Calculated properties

| crystal | symmetry | system | method | V/N [Å3/atom] | experimental value |
|---|---|---|---|---|---|
| CuMgSe2 | R3m, No. 160 | - | RPBE | 26 | - |
| rock-salt yttrium nitride | Fm-3m, No. 225 | - | MACE-MPA-0 (machine-learned potential) | 15 | volume = 14.65 Å³/atom (diffraction) |
| Fe4Co3Pd | P4/mmm, No. 123 | - | PET-OMat-S (machine-learned potential) | 12 | - |
| LiCo6P4 | P-6m2 | - | DFT-r2SCAN | 11 | - |
| CuAu-ordered Ga2SbAs | P-4m2, No. 115 | - | AM05 | 26 | - |
| LaFeO3 | R-3c | - | DFT-PBEsol | 11 | LaFeO3 (Pnma): volume = 12.14 Å³/atom (275 K, diffraction) |
| Pt2GeSi | Pmc21 | -1% biaxial strain in the (001) plane | SevenNet-0 (machine-learned potential) | 16 | - |
| GeSi3C3Sn | P3m1, No. 156 | - | rev-vdW-DF2 | 14 | - |
| Cu4InGa3O8 | P-3m1, No. 164 | -3% (0001) biaxial strain | SevenNet-l3i5 (machine-learned potential) | 12 | - |
| VPbS2 | P6_3/mmc, No. 194 | -3% (11-20) biaxial strain | DFT-PBEsol | 19 | - |
| Ge2SSe | P4/mmm, No. 123 | - | revTPSS | 21 | - |
| PbZrO2Se | P4/mmm, No. 123 | - | DFT-PBE | 19 | - |
| HfZr2TiN4 | F222, No. 22 | - | BLYP | 12 | - |
| Ba4MgZnAs4 | I222, No. 23 | -2.25% (001) biaxial strain | PET-OMat-S (machine-learned potential) | 31 | - |
| Ca2TiSnO6 | I4/m, No. 87 | - | MACE-MPA-0 (machine-learned potential) | 12 | - |
| CaOsO2Se | P4/mmm, No. 123 | P = 12 GPa | DFT (LDA) | 14 | - |
| Ga2AlAs3 | P3m1, No. 156 | - | CHGNet 0.3.0 (machine-learned potential) | 24 | - |
| W2NbCN2 | Pm, No. 6 | - | PET-OMat-S (machine-learned potential) | 11 | - |
| LiOH | P4/nmm | -0.75% uniaxial strain along [100] | MACE-MPA-0+D3(BJ) (machine-learned potential) | 9 | unstrained LiOH (P4/nmm): volume = 9.08 Å³/atom (diffraction) |
| magnesite (magnesium carbonate) | - | - | DFT-PBE | 10 | volume = 9.29 Å³/atom (diffraction) |
| LaBiAl2O6 | P4/nbm, No. 125 | - | DFT-r2SCAN | 11 | - |
| lanthanum disilicide (LaSi2) | P4_132, No. 213 | - | MACE-MPA-0 (machine-learned potential) | 22 | - |
| WMoSe4 | P-6m2, No. 187 | +1.2% (0001) biaxial strain | PET-OMAD-S+D3(BJ) (machine-learned potential) | 19 | - |
| InGaSb2 | P3m1, No. 156 | -4.5% strain applied along the [0001] axis | PET-OMAD-S+D3(BJ) (machine-learned potential) | 30 | - |
| HfZr3Se8 | P-3m1, No. 164 | - | r²SCAN+rVV10 | 26 | - |
| InGa3Al2N6 | R3, No. 146 | - | DFT-PBEsol | 12 | - |
| cubic germanium telluride | - | - | DFT-PBE | 27 | volume = 27.16 Å³/atom (diffraction) |
| LiCaGaAs2 | P3m1 | - | DFT-PBE | 22 | - |
| 4H-silicon carbide | P6_3mc, No. 186 | P = 2 GPa | PET-MAD-S 1.6 (machine-learned potential) | 10 | SiC (R3m) at ambient pressure: volume = 10.36 Å³/atom (diffraction) |
| BaCaHf2O6 | I-42m, No. 121 | P = 3 GPa | PW91 | 14 | - |
| copper aluminum ditelluride (CuAlTe2) | Amm2, No. 38 | - | DFT (LDA) | 24 | - |
| rock-salt lanthanum monoselenide | Fm-3m, No. 225 | - | DFT-PBE | 28 | volume = 27.60 Å³/atom (diffraction) |